Tl2VSCl5 [I4mm], +1% biaxial strain in the (001) plane / GGA-PBEsol / energy relative to the unstrained structure 0.286 meV per atom / mean biaxial stress (tension positive) 0.239 GPa
Cs2TlBr3 [Immm] / rSCAN / calculated bandgap 4.11 eV
BaAl<sub>2</sub>B<sub>2</sub>O<sub>7</sub> [Cmcm, orthorhombic] / SevenNet-l3i5 (machine-learned potential) / VRH shear modulus G 35.72 GPa / modulus of elasticity (Hill average) 93.64 GPa / ν<sub>VRH</sub> 0.311 / polycrystalline longitudinal sound velocity 5.980 km/s / transverse acoustic velocity v<sub>T</sub> in polycrystalline form 3.133 km/s / elastic Debye temperature θ<sub>D</sub> 451.3 K
ScVB<sub>2</sub>O<sub>6</sub> [R-3, rhombohedral] / GW (G₀W₀@r2SCAN) / calculated bandgap 3.01 eV
Al1 Li1 Se2 [I-42d], in the LiGaSe2 lattice / GGA-PBEsol / avg. NN distance r<sub>NN</sub> 2.442 Å / average distance from the Al site to its 4 nearest neighbors 2.404 Å
C22H18Cl2N2Pd [P-1], at 4 GPa / HSE06+D3(BJ) / calculated direct band gap 3.618 eV
Ca<sub>2</sub>TeF<sub>2</sub> [P-3m1, trigonal], -1.5% biaxial strain in the (11-20) plane, other dimensions held / MACE-MPA-0 (machine-learned potential) / energy relative to the unstrained structure 3.884 meV per atom / mean biaxial stress (tension positive) -2.045 GPa
vacancy-ordered double perovskite Cs<sub>2</sub>TeCl<sub>6</sub> / HSE06 hybrid DFT / atomic volume 34.3 Å^3/atom [experimental value: volume = 31.65 Å³/atom (diffraction)]
NbO<sub>2</sub> [Fmm2, orthorhombic] / DFT-LDA / atomic volume 12.0 Å^3/atom [experimental value: NbO2 (I41/a): volume = 11.69 Å³/atom (diffraction)]
Ga<sub>2</sub>Se<sub>2</sub>Te [I4<sub>1</sub>md, tetragonal] / SOGGA / CBM effective mass 0.33 m0
Mg<sub>2</sub>Ga [C2/m, monoclinic] / r2SCAN meta-GGA / minimum distance from Ga to any other atom 2.834 Å
Cs<sub>2</sub>KVCl<sub>6</sub> [Fm-3m, cubic] / MACE-MPA-0 (machine-learned potential) / polycrystalline longitudinal sound velocity 2.880 km/s / transverse acoustic velocity v<sub>T</sub> in polycrystalline form 1.604 km/s / elastic Debye temperature θ<sub>D</sub> 166.8 K
ordered Ta<sub>1.75</sub>Nb<sub>0.25</sub>Au [I4mm, tetragonal] / HSE06 hybrid DFT / ΔH<sub>f</sub> -0.15 eV per atom
Cr<sub>6</sub>InSi [Pm-3, cubic], +1% biaxial strain in the (001) plane / DFT-LDA / DOS near E<sub>F</sub> (about ±0.2 eV) 0.662 states/eV per atom
K<sub>6</sub>AsBi [P-6m2, hexagonal], +0.5% biaxial strain in the (10-10) plane / r2SCAN meta-GGA / energy relative to the unstrained structure 0.130 meV per atom / mean biaxial stress (tension positive) 0.127 GPa
Cd<sub>3</sub>Zn<sub>4</sub>S<sub>5</sub>Se<sub>2</sub> [R3m, rhombohedral] / MACE-MPA-0 (machine-learned potential) / single-crystal elastic constant C44 14.29 GPa / ν<sub>VRH</sub> 0.339 / polycrystalline longitudinal sound velocity 4.130 km/s / transverse acoustic velocity v<sub>T</sub> in polycrystalline form 2.040 km/s / elastic Debye temperature θ<sub>D</sub> 237.5 K
Cd2Ti2SnO8 [C2/m] / GGA-PBEsol / ΔH<sub>f</sub> -2.17 eV per atom
NaCl-type GaTe, +0.5% uniaxial strain along [110] / GGA-PBEsol / atomic volume 24.3 Å^3/atom [experimental value: unstrained GaTe (C2/m): volume = 29.94 Å³/atom (diffraction)]
V<sub>2</sub>Al [I4/mmm, tetragonal] / SOGGA / DOS near E<sub>F</sub> (about ±0.2 eV) 0.901 states/eV per atom / mean carrier speed at the Fermi energy 2.858 10⁵ m/s / VRH shear modulus G 100.3 GPa / modulus of elasticity (Hill average) 249.7 GPa / single-crystal elastic constant C11 257.6 GPa / single-crystal elastic constant C12 142.7 GPa
ZrNbW [Imma, orthorhombic] / GGA-PBEsol / atomic volume 18.8 Å^3/atom
Hf4Mo [R-3m] / PBEsol+DMFT / largest screened d-shell local moment in the paramagnetic phase 0.051 Bohr magnetons / max. instantaneous d moment 1.703 Bohr magnetons / quasiparticle mass enhancement 1/Z 1.024
AuSn<sub>2</sub>Te<sub>3</sub> [Immm, orthorhombic] / HSE06 hybrid DFT / calculated bandgap 0.00 eV
Ru<sub>2</sub>Cu<sub>3</sub> [R-3m, rhombohedral] / r2SCAN meta-GGA / mass density 10.36 g cm⁻³ / avg. NN distance r<sub>NN</sub> 2.540 Å / unit-cell parameter a 2.636 Å / unit cell dimension c 31.39 Å / average distance from the Ru site to its 12 nearest neighbors 2.629 Å
Mg2SnSiAs4 [I-42m] / r2SCAN meta-GGA / harmonic mean of the directional hole effective masses 0.621 m0
Sr2CdPBi [Cmc21] / MACE-MPA-0+D3(BJ) (machine-learned potential) / VRH shear modulus G 22.06 GPa / modulus of elasticity (Hill average) 55.94 GPa / ν<sub>VRH</sub> 0.268 / polycrystalline longitudinal sound velocity 3.425 km/s / transverse acoustic velocity v<sub>T</sub> in polycrystalline form 1.927 km/s / elastic Debye temperature θ<sub>D</sub> 206.6 K
AuCd2InSe4 [Cm] / HSE06 hybrid DFT / calculated direct band gap 0.340 eV
ScMn<sub>2</sub> [Fd-3m, cubic] / GGA-PBEsol / DOS near E<sub>F</sub> (about ±0.2 eV) 1.286 states/eV per atom / degree of spin polarisation around E<sub>F</sub> 21.55 %
ordered Zr<sub>0.8</sub>Ti<sub>0.2</sub>S [C2/m, monoclinic] / mBEEF / DOS near E<sub>F</sub> (about ±0.2 eV) 0.526 states/eV per atom
Pt4TiSSe9 [P3m1] / HSE06 hybrid DFT / calculated bandgap 0.00 eV
SrAgZn [P-62m] / PET-MAD-S 1.6 (machine-learned potential) / atomic volume 24.6 Å^3/atom
WGeO4 [Pnna] / r2SCAN meta-GGA / calculated bandgap 1.41 eV
Cu<sub>4</sub>HfZrSe<sub>6</sub> [Pm, monoclinic], +0.8% uniaxial strain along [010] / r2SCAN+D3(BJ) / calculated direct band gap 0.613 eV